Mg6AlGe (P4/mmm) by HSE06 -> theoretical band gap 0.00 eV
Be$_{3}$Cd$_{3}$S$_{5}$Se (P3m1) by PET-OMAD-S (machine-learned potential) (remark: without LO-TO splitting) -> top optical phonon 603 cm⁻¹
KAcTe$_{2}$ (R$\bar{3}$m) by HISS+SOC -> volume 41.6 Å³ per atom
rutile germanium oxide, +1.6% uniaxial strain along [001], other dimensions held by revPBE0 -> theoretical band gap 4.16 eV [experimental value: unstrained GeO2 (rutile, P42/mnm): band gap 4.68 eV]
HgGa$_{4}$Sb$_{4}$Te (R3m) by vdW-DF-cx (remark: doubtful: it includes the strain energy of another functional's geometry) -> energy of formation -0.09 eV per atom
AuCNS (R3m) by HSE06 -> theoretical band gap 2.19 eV
Au$_{2}$AgZn (Cmmm) by SCAN+rVV10 -> theoretical band gap 0.00 eV
Mg$_{2}$SeTe (P3m1) by r²SCAN+D3(BJ) -> volume 29.4 Å³ per atom
Cs$_{2}$KOI (P4/mmm) by r²SCAN+D4 -> volume 37.1 Å³ per atom
RbLiCdO$_{2}$ (C2/m), +1% biaxial strain in the (001) plane by PBEsol (remark: without LO-TO splitting) -> top optical phonon 489 cm⁻¹
Hg$_{3}$S$_{2}$Te (Imm2) by PBEsol (remark: without LO-TO splitting) -> top optical phonon 267 cm⁻¹
Ta$_{5}$W (P4/mmm) by HSE12+SOC -> theoretical band gap 0.00 eV
CsBeAs (P6$_{3}$/mmc) by PBEsol -> energy of formation -0.33 eV per atom
Al$_{3}$PAs$_{2}$ (P3m1) by PET-OMAD-S (machine-learned potential) -> shear modulus (Hill average) 37.15 GPa, Young's modulus (Hill average) 95.12 GPa, elastic constant C11 130.0 GPa, elastic constant C12 48.07 GPa, elastic constant C13 38.72 GPa, elastic constant C33 138.2 GPa
Pb$_{4}$SSe$_{2}$Te (R3m) by r2SCAN -> energy of formation -0.63 eV per atom
Cd$_{3}$ZnS$_{3}$Te (P3m1), +3% biaxial strain in the (0001) plane by Stillinger-Weber (force field) -> volume 26.3 Å³ per atom
MnS$_{2}$ (manganese disulfide) (R$\bar{3}$m), +1.2% biaxial strain in the (0001) plane by r²SCAN+rVV10 -> lowest optical phonon at the zone centre (negative if imaginary) 259.1 cm⁻¹
HfTiC (Pmn2$_{1}$) by PET-OMat-S (machine-learned potential) -> volume 14.9 Å³ per atom
MgV$_{4}$AlC$_{2}$ (P$\bar{6}$m2) by PBEsol -> bulk modulus 148 GPa
scheelite-type yttrium orthovanadate by r2SCAN -> volume 11.8 Å³ per atom [experimental value: YVO4 (I41/amd): volume 13.28 Å³/atom (diffraction)]
CoNiAgIr (Pmm2), on the lattice of CoNiAgCu by r²SCAN+rVV10 -> net moment 0.82 μB per atom
Ti$_{4}$GeC$_{2}$P (P$\bar{6}$m2) by PBEsol (remark: doubtful: the average over energy may be far from the value at the Fermi level itself, and can even change the other way) -> density of states within about 0.2 eV of the Fermi level 0.382 states/eV per atom
YTiCu$_{2}$ (P4/mmm), on the lattice of YTiRu2 by r2SCAN -> mean distance to the nearest neighbour 2.714 Å, mean distance from the Cu site to its 13 nearest neighbours 2.915 Å
LuTaN$_{2}$O (Pmc2$_{1}$) by PET-OMat-S (machine-learned potential) -> shear modulus (Hill average) 83.54 GPa, Young's modulus (Hill average) 211.7 GPa, Poisson's ratio (Hill average) 0.267, longitudinal speed of sound in a polycrystal 4.993 km/s, transverse speed of sound in a polycrystal 2.815 km/s, elastic Debye temperature 400.7 K
Cd$_{3}$Pt$_{4}$In (I4/mmm) by r²SCAN+SOC (remark: doubtful: it includes the strain energy of another functional's geometry) -> energy of formation -0.40 eV per atom
GeSiO$_{4}$ (P222$_{1}$) by PBEsol -> bulk modulus 27 GPa
FeGaSi (F$\bar{4}$3m) by PBEsol (remark: without LO-TO splitting) -> top optical phonon 293 cm⁻¹
InSb$_{3}$STe$_{5}$ (Pm), on the lattice of BiSb3STe5 by rVV10 (remark: without LO-TO splitting) -> top optical phonon 167 cm⁻¹
HgZnSSe (P3m1), +1% biaxial strain in the (0001) plane by r2SCAN -> lowest optical phonon at the zone centre (negative if imaginary) 31.85 cm⁻¹, mean lattice thermal conductivity at 300 K 1.050 W/(m K), lattice thermal conductivity across the c axis at 300 K 1.239 W/(m K), lattice thermal conductivity along the c axis at 300 K 0.671 W/(m K), mean lattice thermal conductivity at 300 K with a single isotope of each element 1.057 W/(m K)
Pb$_{7}$Si$_{3}$ (R3m) by BEEF-vdW -> theoretical band gap 0.00 eV
FeNbO$_{4}$ (iron orthoniobate) (Pnc2), on the lattice of ScNbO4 by Hartree-Fock -> net moment 0.83 μB per atom
RbCd$_{4}$P$_{2}$As (R$\bar{3}$m), +1.5% biaxial strain in the (0001) plane, other dimensions held by MACE-MPA-0 (machine-learned potential) (remark: without LO-TO splitting) -> top optical phonon 240 cm⁻¹